First-principles data

crystal & space group & system & theory & remark & result & experiment \\
\hline
RhSb & Pnma & (001) surface, 15.8 Å film & HSEsol & - & computed band gap 0.00 eV & - \\
Y2ScIrGa3Ge2 & No. 38 & - & DFT-PBEsol & - & elastic Debye temperature 373.4 K & - \\
ScNbAs & P4/nmm & Hf substituting for Sc, 1 in 8 & optB88-vdW & doubtful: it includes the strain energy of another functional's geometry & substitution energy 0.49 eV & - \\
NiSnSb & No. 31 & - & DFT (r2SCAN) & - & lattice constant a 3.543 Å; lattice constant b 5.404 Å; lattice constant c 6.518 Å & - \\
TaNb5 & No. 216 & - & DFT (r2SCAN) & - & formation energy 0.13 eV/atom & - \\
CaMgPH & No. 129 & - & DFT (r2SCAN) & - & volume 17.5 Å³/atom & - \\
scheelite-type scandium orthovanadate & No. 88 & Ni_Sc, sublattice concentration 1/10 & DFT (r2SCAN) & - & net spin moment of the cell 3 μB; largest spin moment on one atom 1.993 μB & - \\
In2GaP2Sb & No. 44 & - & PET-OMat-S (machine-learned potential) & - & bulk modulus 53 GPa & - \\
Mg6IrPd2 & P-3m1 & - & rev-vdW-DF2 & - & density of states within about 0.4 eV of the Fermi level 0.338 states/eV per atom & - \\
PtPd & No. 187 & (11-20) face, 6.8 Å thick film & hybrid DFT (HSE06) & doubtful & density of states within about 0.2 eV of the Fermi level 1.015 states/eV per atom & - \\
Sr2Cu & No. 62 & (010) face, 6.4 Å thick film & hybrid DFT (HSE06) & doubtful & density of states within about 0.2 eV of the Fermi level 0.577 states/eV per atom & - \\
Pt2Ge & No. 157 & W_Pt (11-fold site), sublattice concentration 1/18 & DFT-PBEsol & - & lattice constant a 6.568 Å; lattice constant c 3.741 Å; mean distance from the doped site to its 11 nearest neighbours 2.882 Å; change in volume per atom 1.923 % & - \\
Nb14WPt & No. 65 & - & hybrid DFT (HSE06) & - & density of states within about 0.4 eV of the Fermi level 0.826 states/eV per atom & - \\
KNaNbOF5 & No. 129 & - & DFT (r2SCAN) & - & lattice constant a 5.900 Å; lattice constant c 8.492 Å; density 2.989 g/cm³; mean distance to the nearest neighbour 2.063 Å; shortest distance between two atoms 1.725 Å & a = 5.914, c = 8.511 Å (single crystal, 100 K, single-crystal X-ray diffraction) \\
Ir3Si2 & P-3m1 & (11-20) surface, 6.0 Å film & hybrid DFT (HSE06) & doubtful: it includes the strain energy of another functional's geometry & surface energy 2.48 J/m2 & - \\
Zn3GaAlN4 & No. 9 & - & SevenNet-l3i5 (machine-learned potential) & - & bulk modulus 93 GPa & - \\
NiV2S4 & No. 2 & Cd_V, sublattice concentration 1/10 & hybrid DFT (HSE06) & - & substitution energy 3.19 eV & - \\
BeHg3S4 & P-43m & - & SCAN & - & median energy of the optical transitions 4.581 eV & - \\
ScInGe2O7 & No. 5 & Y_Sc, sublattice concentration 1/4 & SOGGA & - & computed widest gap near the Fermi level 2.939 eV; computed gap between filled and empty levels 2.939 eV & - \\
NaScP2S6 & Fdd2 & Zr substituting for Sc, 1 in 4 & r2SCAN+D3(BJ)-ATM & - & substitution energy 1.63 eV & - \\
sodium metatantalate (NaTaO3) & No. 63 & neutral V_O (site 3 of 3), 40-atom simulation cell, with respect to the elemental phases & SevenNet-0 (machine-learned potential) & - & formation energy 5.55 eV & - \\
La3TiAlS7 & No. 173 & Se_S (site 3 of 3), sublattice concentration 1/14 & MACE-MPA-0 (machine-learned potential) & - & substitution energy 0.42 eV & - \\
InMnVF6 & P312 & (11-20) surface, 11.0 Å film & HISS & - & electron affinity 2.98 eV & - \\
ScAuIn & P63/mmc & - & PET-OMat-S (machine-learned potential) & - & volume 20.7 Å³/atom & - \\
SrAu2SnSe2S2 & No. 5 & - & DFT-PBEsol & doubtful: the cell and its end members may not have kept one structure & energy of mixing from SrAu2SnSe4 and SrAu2SnS4 in the I222 structure 2.750 meV/atom & - \\
Bi4Ta2O11 & P-1 & Se substituting for O (site 4 of 11), 1 in 22 & DFT (LDA) & - & computed widest gap near the Fermi level 2.308 eV; computed gap between filled and empty levels 2.308 eV & - \\
SrPdP & No. 194 & (11-20) face, 8.2 Å thick film & DFT (r2SCAN) & - & computed band gap 0.00 eV & - \\
WAl5 & No. 182 & Re_W, 25% Re doping & r2SCAN+SOC & - & density of states within about 0.4 eV of the Fermi level 0.198 states/eV per atom & - \\
3R-Lu2CCl2 & - & free-standing 2D crystal, 1L & TM & - & mean electron effective mass 0.31 m_e & - \\
CaCr2Se4 & No. 10 & Br_Se (4-fold site), sublattice concentration 1/16 & DFT (r2SCAN) & - & lattice constant a 6.450 Å; lattice constant b 3.795 Å; lattice constant c 7.012 Å; mean distance from the doped site to its 4 nearest neighbours 2.777 Å; change in volume per atom 1.604 % & - \\
CsGeSbBr6 & No. 149 & - & DFT (r2SCAN) & without LO-TO splitting & highest zone-center phonon frequency 189 cm-1 & - \\
Ni3AgSn3 & Cm & (010) surface, 4.1 Å film & r2SCAN+rVV10 & doubtful: it includes the strain energy of another functional's geometry & surface energy 1.26 J/m2 & - \\